First-principles data

Q: What does DFT (PBEsol) give for ordered Mg0.25Zn0.75Se0.5Te0.5 in Cm?
A: The volume is 26.1 Å³ per atom.

As measured, LuCuSi (P63/mmc) has a volume of 17.33 Å³/atom (diffraction).
Task: estimate the r2SCAN meta-GGA result for LuCuSi in P63/mmc.
Answer: volume 17.4 Å³ per atom

Q: What does r2SCAN meta-GGA give for ordered Ba2SiSe1.5S2.5 in P1?
A: The volume is 28.6 Å³ per atom.

Q: What does PET-OMat-S (machine-learned potential) give for ordered Hf0.75Zr0.25O2 in P-43m?
A: The volume is 11.1 Å³ per atom.

Task: estimate the HSE06 hybrid DFT result for Li3ReO4 in I-42m.
Answer: volume 10.9 Å³ per atom

Task: estimate the PET-OMAD-S (machine-learned potential) result for W3TiSi8 in P4/mmm.
Answer: volume 13.5 Å³ per atom

Q: What does HSEsol give for Nb4CuAg in P4mm?
A: The volume is 16.5 Å³ per atom.

Task: estimate the HSE06 hybrid DFT result for InGa5BAs7 in R3m (-1.5% uniaxial deformation along [0001]).
Answer: volume 22.2 Å³ per atom

Task: estimate the SCAN result for chalcopyrite GaP0.5As0.5.
Answer: volume 21.6 Å³ per atom

Q: What does PET-OMAD-S (machine-learned potential) give for MgZn2S2Te in Imm2 (-0.8% uniaxial deformation along [100])?
A: The volume is 23.1 Å³ per atom.

Task: estimate the r2SCAN meta-GGA result for NbVB8 in C2/m.
Answer: volume 8.5 Å³ per atom

Q: What does SCAN+rVV10 give for Ga2AlBN4 in P-42m?
A: The volume is 9.6 Å³ per atom.

Q: What does AM05 give for Be2PN3 in Cmc21 (external pressure of 2.5 GPa)?
A: The volume is 7.7 Å³ per atom.

Task: estimate the TM result for ScSnTe in P4/nmm.
Answer: volume 24.4 Å³ per atom

Task: estimate the DFT-LDA result for MgHfAsP in P2/m.
Answer: volume 18.8 Å³ per atom

Q: What does DFT (PBEsol) give for SrNi2Si2 in I4/mmm?
A: The volume is 16.1 Å³ per atom.

Q: What does BLYP give for K2In2PbSn in P4mm?
A: The volume is 38.5 Å³ per atom.

Q: What does PBEsol+U give for HfTiN2O in I4mm?
A: The volume is 15.9 Å³ per atom.

Q: What does HSE06 hybrid DFT give for AgCoS2 in C2/m?
A: The volume is 17.3 Å³ per atom.

Q: What does DFT-LDA give for BaRuFeSe6 in P312?
A: The volume is 24.3 Å³ per atom.

As measured, unstrained HfB2 (P6/mmm) has a volume of 9.90 Å³/atom (diffraction).
Q: What does HSE06 hybrid DFT give for AlB2-type hafnium diboride in P6/mmm ((10-10) biaxial strain, ε = +1.5%)?
A: The volume is 10.1 Å³ per atom.

Task: estimate the OFR2 result for Cd2SiS4 in I-42m.
Answer: volume 24.0 Å³ per atom

Q: What does PBEsol+D3(BJ) give for GeGaSbS in P3m1 (remark: doubtful: it relaxed to a cell whose proportions differ from the given one's by over 8%)?
A: The volume is 23.7 Å³ per atom.

Task: estimate the SCAN result for Ba3InO in Pm-3m.
Answer: volume 33.0 Å³ per atom